| formula | space group | case | experimental value | method | remark | ΔH_f [eV per atom] |
|---|---|---|---|---|---|---|
| NaKNbSe2 | P3m1 | - | - | PET-OMat-S (machine-learned potential) | - | -0.6 |
| La2C2IBr | - | free-standing 2D crystal | - | DFT (PBE) | - | -1.1 |
| CdCrF5 | C2/c | - | - | PBE+U | - | -2.8 |
| InGaAl2N4 | P-42m | - | - | PET-OMat-S (machine-learned potential) | - | -0.8 |
| Zr2GeSiO8 | C2 | - | - | DFT (PBEsol) | - | -2.8 |
| Ge3N4 (germanium(IV) nitride) | I-43d | - | Ge3N4 (phase not stated): formation enthalpy -15.7 kcal/mol (298 K) | PET-OMat-S (machine-learned potential) | - | 0.0 |
| Na2Ba6BiSbO12 | R-3 | - | - | SevenNet-l3i5 (machine-learned potential) | - | -2.2 |
| BaSrTi2O6 (BST 50/50) | P4mm | - | - | DFT (PBEsol) | - | -3.2 |
| Pb5SSe2Te2 | Imm2 | - | - | PET-MAD-S 1.6 (machine-learned potential) | - | -0.6 |
| BaPb3Al2Nb2O12 | I4mm | - | - | r2SCAN+rVV10 | - | -2.6 |
| LiRhSc2 | Fm-3m | - | - | DFT (PBEsol) | - | -0.5 |
| orthorhombic platinum monosilicide | - | - | formation enthalpy -120 kJ/mol, or -0.62 eV/atom (298.15 K) | PET-OMat-S (machine-learned potential) | - | -0.7 |
| Li2SrTaNbO7 | Cmmm | - | - | SevenNet-l3i5 (machine-learned potential) | - | -2.7 |
| SnGeSi2O8 | Pm | - | - | rSCAN | doubtful: it includes the strain energy of another functional's geometry | -2.3 |
| GaVC2 | P6_3mc | - | - | DFT (PBEsol) | - | 0.4 |
| SnI2 (tin diiodide) | Pnma | - | SnI2 (C2/m): formation enthalpy -34.3 kcal/mol, or -0.496 eV/atom (298 K) | rev-vdW-DF2 | - | -0.8 |